DFT results

Measurements on MnSe2 (pyrite, Pa-3) find an ordered moment of 5 μB (for Mn). PBE gives cubic MnSe2 (No. 205) ((111)-layered antiferromagnetic order) a density of states within about 0.4 eV of the Fermi level of 0.703 states/eV per atom, a largest spin moment on one atom of 1.755 μB and an energy relative to the ferromagnetic start of -29.15 meV per Mn atom.
PBE predicts that a sheet of TiSnS4 (-1.5% biaxial strain in its plane) has a mean distance to the nearest neighbour of 2.474 Å, a height between the outermost atoms of 2.949 Å, a shortest distance from S to its first shell of neighbours of 2.445 Å and a longest distance from S to its first shell of neighbours of 2.608 Å.
In the lab, MgO (Fm-3m) shows a bulk modulus of 160 GPa (periclase, single crystal, 298 K, adiabatic). PBEsol predicts that cubic MgO (No. 225) has a bulk modulus of 161 GPa.
revPBE gives hexagonal Ni4MgSi (No. 187) (P = 10 GPa) a calculated band gap of 0.00 eV.
r2SCAN gives monoclinic Na3Y3Se5S (No. 8) (P = 4 GPa) a lattice constant a of 6.967 Å, a lattice constant b of 12.07 Å, a lattice constant c of 7.015 Å, a density of 4.551 g/cm³, a mean distance to the nearest neighbour of 2.804 Å and a shortest distance from Na to its first shell of neighbours of 2.876 Å.
LDA predicts that tetragonal ZnAl2SiO6 (No. 87) has a mean electron mass of 0.34 m_e.
Experiment gives unstrained TiO2 (P42/mnm) a volume of 10.38 Å³/atom (diffraction). PBE+U gives cubic TiO2 (No. 227) ((001) in-plane biaxial strain of -1.5%) a volume of 25.4 Å³/atom.
PBE predicts that monoclinic NbPbSi2Ge4 (No. 6) has a density of 6.033 g/cm³, a mean distance to the nearest neighbour of 2.525 Å, a lattice constant a of 8.304 Å, a lattice constant b of 3.867 Å, a lattice constant c of 11.57 Å and a β of the conventional cell of 106.6 °.